## B2 AuMg (space group Pm3̄m), (111) biaxial strain, ε = +3%
GGA-PBE results
density of states within about 0.2 eV of the Fermi energy: 0.293 states/eV per atom
average vF: 13.22 10⁵ m/s
strain energy Es: 15.26 meV/atom
average in-plane stress (σxx + σyy)/2 (tensile > 0): 4.370 GPa

## HfMn (space group Pm-3m)
AM05 results
remark: doubtful: the cell isn't fully relaxed
longitudinal sound velocity vl (polycrystalline): 4.660 km s⁻¹
isotropic aggregate VS: 2.430 km s⁻¹
Debye temperature from elastic constants: 326.6 K

## Li4TaBiNb2O12 (space group R3), -1.5% uniaxial strain along [0001]
GGA-PBEsol results
⟨ε⊥⟩: 0.434 %

## K2Fe2Ge2O7 (space group Cm)
PBE+U results
magnetic moment per atom: 0.61 μB per atom

## sodalite-type magnesium monoxide
GW (G0W0 from PBE) results
calculated smallest direct gap: 5.104 eV
experiment: MgO (Fm-3m): band gap = 7.7 eV (direct, optical)

## In₂Sc₂YN₅ (space group R3̄m)
MACE-MPA-0 (machine-learned potential) results
G_VRH: 93.79 GPa
Young's modulus E in the Hill approximation: 235.0 GPa
C11: 335.6 GPa
C12: 107.9 GPa
C13: 81.29 GPa
C33: 239.5 GPa

## Hf₂S₃Se, atomically thin sheet
PW91 results
calculated Eg: 0.93 eV

## isoferroplatinum (FePt₃)
r²SCAN results
remark: not the ground state
density of states within about 0.2 eV of the Fermi energy: 0.768 states/eV per atom
average vF: 4.012 10⁵ m/s
electron spin polarization in an energy window around EF: -21.40 %
G_VRH: 88.72 GPa
Young's modulus E in the Hill approximation: 237.7 GPa
C11: 325.8 GPa

## Al₂NiTi (space group I4/mmm)
GGA-PBE results
magnetic moment per atom: 0.27 μB per atom

## hcp elemental potassium (space group P6₃/mmc)
GGA-PBEsol results
remark: without LO-TO splitting
highest phonon wavenumber at q = 0 (without LO–TO splitting): 77 cm-1

## Cu2HOI (space group Pnma)
B3LYP results
calculated smallest direct gap: 2.685 eV

## rock salt gallium monoarsenide (space group Fm3̄m), lattice fixed to that of AlAs
MACE-MPA-0 (machine-learned potential) results
G_VRH: 38.69 GPa
Young's modulus E in the Hill approximation: 102.4 GPa
C11: 192.6 GPa
C12: 48.50 GPa
C44: 24.83 GPa
Poisson's ratio (Voigt–Reuss–Hill average): 0.323
experiment: unstrained GaAs (F-43m): Young's modulus = 117 GPa, Poisson's ratio = 0.25; unstrained GaAs (phase not stated): shear modulus = 46.6 GPa (isotropic average)

## WZrSi₂ (space group Pmmm)
DFT-LDA results
average vF: 5.423 10⁵ m/s

## Ti₂ZrHfO₈ (space group I4̄)
SevenNet-0+D3(BJ) (machine-learned potential) results
enthalpy of formation: -3.32 eV/atom

## zinc blende gallium mononitride, +1.5% uniaxial strain parallel to [111]
GGA-PBEsol results
V/N: 11.5 Å³/atom
experiment: unstrained GaN (P63mc): volume = 11.52 Å³/atom (diffraction)

## Zn3S2Se (space group Cm), -0.8% uniaxial strain along [100]
r²SCAN results
V/N: 20.5 Å³/atom

## EuMg2Sb2 (space group P-3m1)
r²SCAN results
remark: doubtful: it includes the strain energy of another functional's geometry
enthalpy of formation: -0.91 eV/atom

## caesium lead bromide (space group Amm2)
SCAN results
remark: doubtful: it includes the strain energy of another functional's geometry
enthalpy of formation: -1.55 eV/atom

## InVO2S2 (space group Cmmm)
GGA-PBE results
density of states within about 0.2 eV of the Fermi energy: 0.316 states/eV per atom

## B3 aluminium antimonide
HSEsol results
calculated Eg: 1.80 eV
experiment: band gap = 1.6 eV (300 K)

## Pb2SSe, sheet, +4% uniaxial strain along a shortest lattice vector, other dimensions held
MACE-MPA-0 (machine-learned potential) results
strain energy Es: 9.157 meV/atom
uniaxial stress (tension positive): 1.479 N/m

## rock-salt SnP (space group Fm-3m), -4.5% uniaxial strain along [001], other dimensions held
vdW-DF2 results
remark: doubtful
strain energy Es: 18.98 meV/atom

## SnHfS₄, atomically thin sheet
GGA-PBE results
length of lattice vector a: 3.663 Å
b: 6.437 Å
average nearest-neighbor distance: 2.565 Å
vertical height h between the lowest and highest atoms: 2.927 Å

## Ba2LaTaO6 (space group R-3), -0.75% uniaxial strain along [0001]
GGA-PBE results
strain energy Es: 0.409 meV/atom
uniaxial stress σ (positive in tension): -0.946 GPa